{"formula": "rocksalt PbSe", "sg": "Fm3̄m", "xc": "HSE06+D3", "computed least direct gap [eV]": 0.57, "density [g/cm³]": 8.52, "energy above competing phases [meV/atom]": -313, "experiment": "smallest direct gap = 0.29 eV (rocksalt, 300 K), density = 8.15 g/cm³ (cubic)"}
{"formula": "smithsonite (CO₃Zn)", "sg": "R3̄c", "xc": "HSE06 hybrid DFT", "computed least direct gap [eV]": 6.82}
{"formula": "3R-In₂S₄Zn", "xc": "HSE06 hybrid DFT", "computed least direct gap [eV]": 1.10, "experiment": "band gap = 2.86 eV (300 K, direct, allowed, optical)"}
{"formula": "double perovskite In₂MnNiO₆", "xc": "HSE06 hybrid DFT", "computed least direct gap [eV]": 3.10, "density [g/cm³]": 7.06, "energy above competing phases [meV/atom]": 59}
{"formula": "Ag₂GeHgS₄", "sg": "Pc", "xc": "HSE06 hybrid DFT", "computed least direct gap [eV]": 1.53}
{"formula": "CrVO4-type O₄PTl", "xc": "HSE06 hybrid DFT", "computed least direct gap [eV]": 2.97, "computed band gap with spin-orbit coupling [eV]": 2.56}
{"formula": "chalcopyrite BeSiAs2", "sg": "I-42d", "xc": "HSE06+D3", "computed least direct gap [eV]": 1.56, "density [g/cm³]": 4.28, "energy above competing phases [meV/atom]": -117}
{"formula": "orthorhombic GaLiSe₂", "xc": "r2SCAN meta-GGA", "computed least direct gap [eV]": 2.73, "experiment": "band gap = 3.3 eV (powder, diffuse reflectance)"}
{"formula": "Ca₃O₇Si₂", "sg": "P2₁/c", "xc": "HSE06 hybrid DFT", "computed least direct gap [eV]": 6.17}
{"formula": "Cu₂HgS₃SeSn", "sg": "Cm", "xc": "HSE06 hybrid DFT", "computed least direct gap [eV]": 0.71, "density [g/cm³]": 5.76, "energy above competing phases [meV/atom]": 6}
{"formula": "NaYSe₂ (sodium yttrium selenide)", "sg": "R3̄m", "xc": "HSE06 hybrid DFT", "computed least direct gap [eV]": 3.76}
{"formula": "BaGa₂GeSe₆", "sg": "P1", "xc": "r2SCANh", "computed least direct gap [eV]": 3.02, "computed band gap with spin-orbit coupling [eV]": 2.88, "density [g/cm³]": 5.02, "energy above competing phases [meV/atom]": 7, "experiment": "BaGa2GeSe6 (R3): band gap = 2.81 eV; BaGa2GeSe6 (alloy, R3): band gap = 2.22 eV; BaGa2GeSe6 (trigonal, R3): density = 5.201 g/cm³ (X-ray density)"}
{"formula": "CsAgO (cesium silver oxide)", "sg": "I4/mmm", "xc": "HSE06 hybrid DFT", "computed least direct gap [eV]": 2.76}
{"formula": "hexagonal DyH₃O₃", "xc": "r2SCANh", "remark": "4f levels left out", "computed least direct gap [eV]": 5.27, "computed band gap with spin-orbit coupling [eV]": 5.26}
{"formula": "Cu₂S₂Se₂SiZn", "sg": "Pc", "xc": "HSE06 hybrid DFT", "computed least direct gap [eV]": 2.52, "density [g/cm³]": 4.61, "energy above competing phases [meV/atom]": 2}
{"formula": "ITaTe₄", "sg": "P1̄", "xc": "HSE06 hybrid DFT", "computed least direct gap [eV]": 0.68}
{"formula": "CaO₃Si", "sg": "R3̄m", "xc": "HSE06 hybrid DFT", "computed least direct gap [eV]": 7.22, "density [g/cm³]": 3.89, "energy above competing phases [meV/atom]": 261, "experiment": "CaO3Si (wollastonite, triclinic, P-1): density = 2.915 g/cm³"}
{"formula": "Al₂Ge₂O₇", "sg": "P2₁/c", "xc": "HSE06 hybrid DFT", "computed least direct gap [eV]": 5.46, "computed band gap with spin-orbit coupling [eV]": 5.46}
{"formula": "Li₂PbO₃ (lithium lead oxide)", "sg": "C2/c", "xc": "HSE06 hybrid DFT", "computed least direct gap [eV]": 2.59, "computed band gap with spin-orbit coupling [eV]": 2.39, "density [g/cm³]": 7.01, "energy above competing phases [meV/atom]": -18}
{"formula": "Ag₂GeMgTe₄", "sg": "I4̄", "xc": "HSE06 hybrid DFT", "computed least direct gap [eV]": 1.12}
{"formula": "Rb₂HgSnTe₄ (rubidium mercury tin telluride)", "sg": "I4̄2m", "xc": "HSE06 hybrid DFT", "computed least direct gap [eV]": 1.68}
{"formula": "S₂Si₂Te", "sg": "Cc", "xc": "HSE06 hybrid DFT", "computed least direct gap [eV]": 2.54}
{"formula": "ZnCrF₅ (zinc chromium fluoride)", "sg": "C2/c", "xc": "r2SCAN+U", "computed least direct gap [eV]": 3.02}
{"formula": "W₃MoSe₈ (tungsten molybdenum selenide)", "sg": "P6̄m2", "xc": "r2SCAN+rVV10", "computed least direct gap [eV]": 1.32}